Formula  Symmetry  System  lab value  Theory  Remark  Result
HgInSbSe  R3m, no. 160  on the lattice of HgInAsSe  -  HSE06  -  electronic density of states near the Fermi level (within about 0.2 eV) 0.014 states/eV per atom
HfO<sub>2</sub>  Pmn2<sub>1</sub>, no. 31  -  HfO2 (P21/c): highest zone-centre phonon = 773 cm⁻¹ (Raman scattering)  r2SCAN  without LO-TO splitting  top zone-centre optical mode 691 1/cm
AlB<sub>2</sub>P<sub>2</sub>As  I-4m2, no. 119  -1% biaxial strain in the (001) plane  -  SevenNet-l3i5 (machine-learned potential)  -  strain energy 1.872 meV atom⁻¹; mean in-plane normal stress in the tension-positive convention -2.039 GPa
antiferroelectric NaCN  Pmmn  -  NaCN (Fm-3m): refractive index = 1.452 (at 589 nm, 298 K)  PBEsol  -  average ε<sub>∞</sub> 2.301; orientationally averaged refractive index in the long-wavelength limit 1.517
YLuV<sub>2</sub>O<sub>8</sub>  I-4, no. 82  -  -  PBEsol  without LO-TO splitting  top zone-centre optical mode 830 1/cm
TiSi2C3  P63mc  +1% uniaxial strain along [0001]  -  ωB97X  -  calculated minimum direct band gap 6.790 eV
ordered InSe<sub>0.5</sub>S<sub>0.5</sub>  R3m, no. 160  -  -  PET-MAD-S 1.6+D3(BJ) (machine-learned potential)  without LO-TO splitting  top zone-centre optical mode 278 1/cm
Y<sub>5</sub>N<sub>4</sub>  R-3m, no. 166  -  -  vdW-DF3-opt2  -  average volume per atom 16.5 Å³/atom
MgCd<sub>2</sub>Zn<sub>2</sub>S<sub>5</sub>  Imm2, no. 44  -  -  HSE06  -  calculated minimum direct band gap 2.869 eV
CaMgTe2  R-3m  -2.4% biaxial strain in the (0001) plane  -  MACE-MPA-0 (machine-learned potential)  -  strain energy 9.275 meV atom⁻¹; mean in-plane normal stress in the tension-positive convention -2.164 GPa
Cd<sub>4</sub>Mg<sub>2</sub>Se<sub>5</sub>Te  Cm, no. 8  -  -  HSE06  -  density 4.834 g cm⁻³; mean distance to the closest neighbouring atom 2.629 Å; lattice constant a 16.07 Å; b-axis lattice constant 4.367 Å; c-axis lattice parameter 10.37 Å; lattice angle β of the conventional cell 105.5 degrees
HfZrSi<sub>2</sub>As<sub>2</sub>  P4mm, no. 99  -  -  HSE06  -  average volume per atom 17.8 Å³/atom
ordered AlP<sub>0.25</sub>As<sub>0.75</sub>  R3m, no. 160  at 6 GPa  -  evGW0@r2SCAN  -  calculated energy gap 1.93 eV
ordered CaSe<sub>0.8</sub>Te<sub>0.2</sub>  I4/m, no. 87  -  -  r2SCAN+D3(BJ)  doubtful: it includes the strain energy of another functional's geometry  formation enthalpy -2.26 eV/atom
BaSr3Ga4In4  Pm  -  -  r2SCAN  -  density 5.762 g cm⁻³; mean distance to the closest neighbouring atom 2.959 Å; lattice constant a 8.090 Å; b-axis lattice constant 4.930 Å; c-axis lattice parameter 8.226 Å; lattice angle β of the conventional cell 90.08 degrees
LiAg<sub>2</sub>Si  Fm-3m, no. 225  -  -  HISS  -  calculated energy gap 0.00 eV
MoNi<sub>4</sub>  I4/m, no. 87  -  -  HSE06  -  electronic density of states near the Fermi level (within about 0.2 eV) 0.616 states/eV per atom
SiO<sub>2</sub>  I-42d, no. 122  +2% uniaxial strain along [110]  unstrained SiO2 (amorphous): electronic permittivity = 2.25, refractive index = 1.46 (glass)  LDA  -  average ε<sub>∞</sub> 2.213; orientationally averaged refractive index in the long-wavelength limit 1.488
B<sub>4</sub>PAsSb<sub>2</sub>  R3m, no. 160  -  -  PBEsol  -  formation enthalpy 0.18 eV/atom
CaFeOSe  P2<sub>1</sub>, no. 4  -  -  r2SCAN  -  net magnetic moment μ 0.00 μ_B/atom
MnSn  P6/mmm, no. 191  -  -  optB88-vdW+SOC  -  net magnetic moment μ 1.11 μ_B/atom
SrGeF  R-3m, no. 166  -  -  r2SCAN  doubtful  average ε<sub>∞</sub> 8.567; orientationally averaged refractive index in the long-wavelength limit 2.927
CsAgTe  P-6m2, no. 187  -  -  MN15-L  -  orientationally averaged effective hole mass (harmonic average) 0.266 m₀
ordered Si<sub>0.5</sub>Ge<sub>0.5</sub>  P-4m2, no. 115  +1% uniaxial strain along [100]  -  r2SCAN  -  calculated minimum direct band gap 0.619 eV
Nb2CN  Cmc21  -  -  PBEsol  -  electronic density of states near the Fermi level (within about 0.2 eV) 0.504 states/eV per atom
ordered Mg<sub>0.5</sub>Hg<sub>0.5</sub>Te  I-42d, no. 122  at 1 GPa  -  r2SCAN  -  frequency of the lowest Γ-point optical mode (negative values denote imaginary frequencies) 23.23 1/cm; average ε<sub>∞</sub> 7.612; orientationally averaged refractive index in the long-wavelength limit 2.759
Rh2O3(II)-type Al<sub>2</sub>O<sub>3</sub>  -  -  Al2O3 (R-3c): volume = 8.53 Å³/atom (diffraction)  PET-MAD-S 1.6 (machine-learned potential)  -  average volume per atom 8.3 Å³/atom
In<sub>5</sub>AlP<sub>6</sub>  Pmm2, no. 25  -  -  PET-OMAD-S (machine-learned potential)  -  frequency of the lowest Γ-point optical mode (negative values denote imaginary frequencies) 48.59 1/cm; average lattice thermal conductivity at room temperature 24.75 W/m-K; orientation-averaged phonon thermal conductivity at room temperature for isotopically pure material 24.85 W/m-K
LiNbO3-type ZnSnO<sub>3</sub>  -  +0.75% uniaxial strain along [0001]  -  PBEsol  -  average volume per atom 11.3 Å³/atom
alpha-RbN<sub>3</sub>  -  -  formation enthalpy = -0.42 kJ/mol (298 K)  LDA  doubtful: it includes the strain energy of another functional's geometry  formation enthalpy -0.38 eV/atom
NaAgF<sub>2</sub>  P6<sub>3</sub>/mmc, no. 194  -  -  LDA (VWN)  doubtful  orientationally averaged effective hole mass (harmonic average) 8.754 m₀
Cu2CdSiSeTe3  Cm  -  -  r2SCAN  -  average Cd-site bond length (4 nearest neighbors) 2.800 Å